DFT results

hexagonal WMoS$_2$Se$_2$ (P-6m2, no. 187), +0.5% (0001) biaxial strain by r²SCAN+D3(BJ)-ATM -> atomic volume 19.6 Å³ per atom
tetragonal Hf$_2$SnSiO$_8$ (I-4m2, no. 119) by MACE-MPA-0 (machine-learned potential) -> formation enthalpy -2.91 eV per atom
SnS, sheet, +3.2% uniaxial strain along a shortest lattice vector, other dimensions held by DFT-LDA (remark: doubtful: the k-points may have missed a band edge, or a crossing of bands) -> electron affinity 3.58 eV
2H-PbI$_2$, -2.25% (0001) biaxial strain by PET-OMat-S+D3(BJ) (machine-learned potential) -> energy relative to the unstrained structure 3.425 meV per atom, average in-plane stress (σ$_{xx}$ + σ$_{yy}$)/2 (tensile > 0) -0.602 GPa
orthorhombic In$_2$GaTe$_2$Se (Immm, no. 71), -1.5% axial strain in the [010] direction by PET-MAD-S 1.6 (machine-learned potential) -> energy relative to the unstrained structure 1.597 meV per atom, uniaxial stress (tension positive) -1.259 GPa
monoclinic Pt$_6$CoNiSi$_8$ (Cm, no. 8), +3% (001) biaxial strain by LAK -> electronic density of states near the Fermi level (within about 0.4 eV) 0.268 states/eV per atom
trigonal SnTiTe$_4$ (P-3m1, no. 164), at a pressure of 4.5 GPa by LDA (VWN) -> electronic density of states near the Fermi level (within about 0.2 eV) 0.598 states/eV per atom
cubic CaY (Pm-3m, no. 221), -2% axial strain in the [110] direction by DFT (PBE) -> electronic density of states near the Fermi level (within about 0.2 eV) 1.698 states/eV per atom, average electron speed at the Fermi level 2.273 10⁵ m/s, energy relative to the unstrained structure 1.019 meV per atom, uniaxial stress (tension positive) -0.500 GPa
L10 CuNi by DFT (PBE) (remark: without LO-TO splitting) -> highest optical phonon frequency at Γ 271 cm-1
rhombohedral KNbO$_3$ (R-3, no. 148) by vdW-DF-C09 (remark: doubtful: it includes the strain energy of another functional's geometry) -> energy relative to the R3m phase 56.56 meV per atom
monoclinic Cr$_2$MnAl$_3$O$_9$ (P2$_1$, no. 4) by PBE+U -> lattice constant a 5.039 Å, lattice parameter b 11.54 Å, lattice parameter c 5.765 Å, cell angle beta (conventional cell) 107.9 degrees
monoclinic ordered NiGe$_{0.25}$Si$_{0.75}$ (P2$_1$, no. 4) by DFT (PBE) -> atomic volume 12.0 Å³ per atom
vacancy-ordered double perovskite Rb2SnCl6 (Fm-3m), +3% uniaxial strain along [110] by r2SCAN meta-GGA -> atomic volume 29.7 Å³ per atom; vs measured: unstrained Rb2SnCl6 (Fm-3m): volume 28.94 Å³/atom (diffraction)
TaNbV2N4 (Pmm2) by PET-OMat-S (machine-learned potential) -> G$_{VRH}$ 223.7 GPa, VRH Young's modulus 547.4 GPa
trigonal ordered Cd$_{0.5}$Zn$_{0.5}$Te (P3m1, no. 156), -1.5% (0001) biaxial strain by HSE06 hybrid DFT -> theoretical bandgap energy 1.68 eV
L12 Pt$_3$Fe by r2SCAN meta-GGA (remark: not the ground state) -> net spin moment 1.19 μB/atom; vs measured: Fe0.25Pt0.75 (alloy, Fm-3m): saturation moment per atom 0.94 μB (4.2 K, magnetization)